Simulation summary

ZrPtSe3Te (space group P3m1), neutral Pt vacancy, 24-atom cell, from the pure elements; PBE+D3(BJ); defect formation enthalpy ΔHf: 2.73 eV
m-hafnium oxide(010), 7.8 Å thick film; DFT (PBE); γ_surf: 2.43 J m⁻²
Pb₃ZrTi₂O₉ (space group Cmm2), neutral Zr-on-Ti antisite defect, 30-atom simulation cell, with respect to the elemental phases; r2SCAN meta-GGA; defect formation enthalpy ΔHf: -0.57 eV
zinc-blende GaN (space group F-43m), C substituting for N, 1 in 16; TPSS; calculated maximum bandgap in the neighbourhood of the Fermi energy: 1.575 eV; calculated HOMO-LUMO energy gap ΔEHL: 0.000 eV [measured: undoped GaN (zincblende, F-43m): band gap 3.3 eV (low temperature)]
HfSi₅N₈ (space group I4̄), neutral N self-interstitial, 28-atom simulation cell, with respect to the elemental phases; DFT-LDA (remark: doubtful: it includes the strain energy of another functional's geometry); defect formation enthalpy ΔHf: 2.09 eV
LiAuI₄ (space group P2₁/c), neutral Li-on-Au antisite defect, periodic cell with 24 atoms; PBE+D4; calculated maximum bandgap in the neighbourhood of the Fermi energy: 1.788 eV; calculated HOMO-LUMO energy gap ΔEHL: 0.460 eV
ferroelectric orthorhombic zirconia(100), 5.2 Å thick film; HSE06@PBE; E_vac − E_VBM: 8.56 eV
InAlCTe(112̄0) (space group R3m), 7.7 Å thick film; DFT (PBEsol); E_vac − E_VBM: 4.92 eV
WMo₂Si₆ (space group C222); DFT (PBEsol) (remark: without LO-TO splitting); highest Γ-point phonon frequency: 421 1/cm
Y₂GeSiO₇ (space group Cm), substitutional N impurity at the O site (site 5 of 5), site fraction 1/21; DFT-LDA; total spin moment per cell: 1 μB; highest spin moment of any atom: 0.861 μB
hafnium silicate (HfSiO₄) (space group Cmmm); PBE0@PBE; calculated maximum bandgap in the neighbourhood of the Fermi energy: 4.359 eV; calculated HOMO-LUMO energy gap ΔEHL: 4.359 eV [measured: HfSiO4 (amorphous): band gap 6.0 eV]
nickel gallium sulfide (NiGa₂S₄) (space group P3̄m1); PBE+D3(BJ) (remark: not the ground state); atomic volume: 19.4 Å³ per atom
CoPtSi2 (space group Pmc21); MACE-MPA-0 (machine-learned potential) (remark: without LO-TO splitting); highest Γ-point phonon frequency: 392 1/cm
skippenite (Bi₂Se₂Te); HSE06@PBE; calculated band gap: 1.17 eV [measured: Bi2Se2Te (alloy, R-3m): band gap 0.25 eV (ARPES at 10-80 K)]
CuAl₇ (space group C2/m); optB88-vdW; near-Fermi-level density of states (DOS, window half-width ≈ 0.4 eV): 0.358 states/eV per atom
HfTiVN₃ (space group P3̄m1), substitutional Zr impurity at the Ti site, 25% Zr-doped; DFT (PBE); near-Fermi-level density of states (DOS, window half-width ≈ 0.4 eV): 0.531 states/eV per atom
Ta₂WMoS₈ (space group Pmm2), neutral vacancy on the Ta sublattice (site 2 of 2), 24-atom simulation cell, with respect to the elemental phases; r2SCAN+D3(BJ); defect formation enthalpy ΔHf: 6.98 eV
FeCoNi(010) (space group Imm2), 5.3 Å thick film; EAM (force field); γ_surf: 1.84 J m⁻²
CoNiCu2 (space group Pmmm); EAM (force field); bulk elastic modulus: 146 GPa
K4NaCl5 (space group C2/m), neutral K vacancy (site 2 of 2), 30-atom cell, from the pure elements; DFT (PBEsol); defect formation enthalpy ΔHf: 5.25 eV
NbWS3Se (space group P1), Te substituting for Se (next to 2 Nb and 1 W), 1 in 4; r2SCAN+D3(BJ)-ATM; near-Fermi-level density of states (DOS, window half-width ≈ 0.4 eV): 0.400 states/eV per atom
ZnS, (10-10) film, about 13 Å thick, with Te for the outermost S; r2SCAN meta-GGA; E_vac − E_VBM: 4.66 eV
ordered Si₂.₅Ge₀.₅N₄ (space group R3̄m); DFT (PBE); atomic volume: 8.7 Å³ per atom
Ag₂In₃(101̄0) (space group P3̄m1), 4.1 Å thick film; vdW-DF-cx; work function: 3.78 eV
chalcopyrite copper gallium diselenide(110), 10.1 Å thick film; HSEsol; E_vac − E_VBM: 5.98 eV
aluminum (Al) (space group I4/mmm); DFT (PBEsol); near-Fermi-level density of states (DOS, window half-width ≈ 0.4 eV): 0.395 states/eV per atom
ordered Ga₀.₅Al₀.₅Sb(112̄0) (space group R3m), 6.6 Å thick film; HSE06 hybrid DFT; E_vac − E_VBM: 5.15 eV
TaWMoP₃(010) (space group Amm2), 4.9 Å thick film; DFT (PBEsol); γ_surf: 2.58 J m⁻²
Sr2TiRuO6 (space group P4/mmm), Ba substituting for Sr, 1 in 8; DFT (PBE); length of lattice vector a: 5.624 Å; lattice parameter c: 3.908 Å; mean dopant-site bond length (CN = 12): 2.835 Å; volumetric strain based on volume per atom: 0.840 %
tungsten mononitride (WN) (space group P6₃mc); DFT (PBEsol); near-Fermi-level density of states (DOS, window half-width ≈ 0.4 eV): 0.648 states/eV per atom
Ge₅Si(010) (space group Imm2), H-terminated 12.1 Å slab; optB88-vdW (remark: doubtful: it includes the strain energy of another functional's geometry); surface energy referenced to the bulk and molecular H₂: 0.374 J m⁻²
antimony trisulfide (Sb₂S₃) (space group Pnma), 2D sheet, layer number N = 1; DFT-LDA; E_vac − E_VBM: 5.59 eV